Calculated properties

## Mo3ReS8 (P-6m2)
PBE+D3(BJ) results
volume: 17.1 Å³ per atom

## monoclinic Cd4SSe2Te (No. 6), -1% equibiaxial strain in (001)
Stillinger-Weber (force field) results
volume: 28.0 Å³ per atom

## MgAl2SnO6 (R32)
CHGNet 0.3.0 (machine-learned potential) results
volume: 9.9 Å³ per atom

## rhombohedral Hf2Zr2NbN5 (No. 160), -4.5% equibiaxial strain in (0001)
r2SCAN results
volume: 11.0 Å³ per atom

## hexagonal WMoSe4 (No. 187), at 4.5 GPa
optB88-vdW results
volume: 19.5 Å³ per atom

## hexagonal B2NP (No. 187)
PBE+rVV10L results
volume: 12.8 Å³ per atom

## rhodium
PBEsol results
volume: 13.5 Å³ per atom
lab value: volume 13.75 Å³/atom (diffraction)

## monoclinic Sn2GeSi7 (No. 8), +2% equibiaxial strain in (010)
PBE results
volume: 24.1 Å³ per atom

## CsCl-type MgLu
r2SCAN results
volume: 25.7 Å³ per atom
lab value: volume 25.89 Å³/atom (diffraction)

## rock-salt zirconium carbide (No. 225)
PBEsol results
volume: 12.7 Å³ per atom
lab value: volume 12.98 Å³/atom (298 K, diffraction)

## orthorhombic Ni2AgCuAl2 (No. 38)
MACE-MPA-0 (machine-learned potential) results
volume: 15.7 Å³ per atom

## orthorhombic Pb2Zr2N3F3 (No. 47), at 10 GPa
PET-OMat-S (machine-learned potential) results
volume: 14.3 Å³ per atom

## CoNi2Ge6 (Immm)
PBEsol results
volume: 14.9 Å³ per atom

## orthorhombic SnSi3O8 (No. 47), -2% equibiaxial strain in (001)
PBEsol results
volume: 8.7 Å³ per atom

## monoclinic LaAlTa2O8 (No. 5)
PBE results
volume: 13.5 Å³ per atom

## Hf2Nb3N5 (R-3m)
PET-OMat-S (machine-learned potential) results
volume: 11.3 Å³ per atom